Calculated properties

Compound & Space group & System & Functional & Result & experiment \\
\hline
silver carbonate & P1 & - & PBE+D3 & volume 13 Å³ per atom & Ag2CO3 (P21/m): volume = 12.57 Å³/atom (diffraction) \\
Li2NiRhB (lithium nickel rhodium boride) & Cm & - & r²SCAN & volume 13 Å³ per atom & - \\
zinc selenide & - & - & HSE06 & calculated least direct gap 2.42 eV & band gap = 2.71 eV (298 K) \\
wurtzite-derived zinc titanium nitride & - & - & r²SCAN & density 4.90 g/cm³; cohesive energy 5.00 eV/atom & - \\
silicon & C2/c & spin polarisation off & PBE & density 2.65 g/cm³; cohesive energy 4.30 eV/atom; states at Fermi level 0.24 per eV per atom & Si (Fd-3m): density = 2.3 g/cm³ (bulk), cohesive energy = 4.63 eV per atom (experimental) \\
LiAuC2 (lithium gold carbide) & P-6m2 & - & r²SCAN & electronic permittivity by r2SCAN 5.33 & - \\
Sr2Pt & Pa-3 & - & PBE & volume 35 Å³ per atom & - \\
BaCo3V2O8(OH)2 & R-3m & - & r2SCAN+U & density 4.51 g/cm³ & - \\
Ti-Mo-Al compound Ti4MoAl3 & I4/mmm & (1 1 4) facet & r²SCAN & surface energy 2.1 J/m² & - \\
Ag2PdCl6 (silver palladium chloride) & P-31m & gap: own, wavelength: 1100, thickness: 500 & r²SCAN & birefringence at 1100 nm 1.098 & - \\
lanthanum iodide & P-62m & - & PBEsol & volume 59 Å³ per atom & - \\
MnCo3B4 (manganese cobalt boride) & Pmm2 & - & r²SCAN & energy of formation -0.3 eV per atom & - \\
Ba2EuBiO6 (barium europium bismuth oxide) & Fm-3m & - & r2SCAN+rVV10 & density 7.50 g/cm³; energy above competing phases 15 meV/atom; cohesive energy 5.19 eV/atom & - \\
CaTiN2 (calcium titanium nitride) & Pmmn & - & PBE & calculated band gap 0.8 eV & - \\
aluminum antimonide & - & - & r²SCAN & volume 29 Å³ per atom & volume = 28.86 Å³/atom (diffraction) \\
bismuth telluroiodide & Pnma & - & r2SCAN+rVV10 & volume 37 Å³ per atom & - \\
NHCl & Cm & - & r2SCAN+rVV10 & net moment 0.0 μB per atom & - \\
BaFeSi2O6 & I4/mmm & - & r2SCAN+rVV10 & largest atomic moment 3.40 μB; magnetisation 0.00 T; lead of parallel spins over the best other order -17 meV per magnetic atom & - \\
Cd2(CO3)(SeO3) & P21/m & - & r²SCAN & density 5.35 g/cm³; energy above competing phases 42 meV/atom; cohesive energy 4.20 eV/atom & - \\
HfSnSe3 (hafnium tin selenide) & Pnma & - & HSE06 & calculated least direct gap 1.36 eV; calculated band gap with spin-orbit coupling 1.31 eV & - \\
Ra4Ba2Au3As3 & P-3m1 & - & r2SCAN+rVV10 & shear modulus 23 GPa; Young's modulus 58 GPa & - \\
LiMn2FeO4 (lithium manganese iron oxide) & I-42m & - & r2SCAN+U & largest atomic moment 3.96 μB; magnetisation 0.60 T; lead of parallel spins over the best other order -239.3 meV per magnetic atom & - \\
CaCrF7 & Imma & element: Li & r2SCAN+U & mean binding energy of Li in the voids 6.08 eV per atom; mean voltage on filling with Li 6.08 V; swelling on filling with Li 0.8 %; Li atoms taken up per formula unit 1; energy above rivals once filled with Li 45 meV per atom & - \\
Mg2FeRuO6 (magnesium iron ruthenium oxide) & R3 & - & r2SCAN+U & energy of formation -2.1 eV per atom & - \\
CsVOF3 & P4mm & - & r2SCAN+rVV10 & calculated band gap 2.1 eV & - \\
K2Tl2Ni3Cl10 & I4/mmm & - & r2SCAN+U & energy of formation -1.3 eV per atom & - \\
Co3OCl4 & I212121 & - & r2SCAN+U & net moment 0.0 μB per atom & - \\
Ca8Mg8Ti3Si5O32 & Pm & - & r2SCANh & density 3.12 g/cm³; energy above competing phases 35 meV/atom & - \\
ordered Cs0.5K0.5I0.5Br0.5 & P3m1 & - & PBE & net moment 0.0 μB per atom & - \\
Ta-Mn-Pt-Sn compound TaMnPt2Sn2 & P-4m2 & - & r²SCAN & density 11.80 g/cm³; energy above competing phases -20 meV/atom; cohesive energy 5.41 eV/atom; states at Fermi level 0.24 per eV per atom & - \\
Pb4SbF11 & I4 & - & r²SCAN & net moment 0.0 μB per atom & - \\
Sr-Pd-In compound SrPdIn2 & Cmcm & - & r²SCAN & bulk modulus 52 GPa & - \\